{"formula": "AlInScN3", "sg": "P3m1", "case": "point defect V_Sc^{0}, 24-site supercell", "xc": "LDA", "remark": "doubtful", "total spin moment per cell [μB]": 0.278, "largest local magnetic moment (spin contribution) [μB]": 0.027}
{"formula": "ordered In0.5Ga0.5AlO3", "sg": "R3", "case": "point defect V_Ga^{0}, pure-element reservoirs, 40-atom supercell", "xc": "MACE-MPA-0 (machine-learned potential)", "E_form [eV]": 7.73}
{"formula": "ordered GeS0.5Se0.5", "sg": "Pmc2_1", "case": "sheet, 2 monolayers", "xc": "rev-vdW-DF2", "energy of cleavage [J/m²]": 0.49}
{"formula": "YSc2InAlN5", "sg": "Imm2", "case": "(010) surface, 4.6 Å film", "xc": "r2SCAN", "mean nearest-neighbour (NN) spacing [Å]": 2.163, "distance between the top and bottom atomic planes of the slab [Å]": 2.768, "shortest interatomic contact [Å]": 1.970}
{"formula": "(0001)-oriented β-Sn3N4 surface", "case": "d_slab = 8.7 Å", "xc": "r2SCAN", "valence band maximum below the vacuum level [eV]": 5.91, "observed": "Sn3N4 (Fd-3m): ionisation energy = 5.9 eV (film)"}
{"formula": "ZrTiSiGe", "sg": "P21/m", "case": "(010) surface, 3.7 Å film", "xc": "PET-MAD-S 1.6 (machine-learned potential)", "surface energy per unit area [J/m²]": 1.72}
{"formula": "ordered MoS1.5Se0.5", "sg": "P3m1", "case": "point defect Cl_S (site 1 of 3), 1/12 substitution", "xc": "r2SCAN", "remark": "doubtful: it includes the strain energy of another functional's geometry", "substitutional energy [eV]": 1.14}
{"formula": "Pb2SSe", "sg": "R-3m", "case": "(11-20) surface, 8.5 Å film", "xc": "LDA", "remark": "doubtful: it includes the strain energy of another functional's geometry", "surface energy per unit area [J/m²]": 0.45}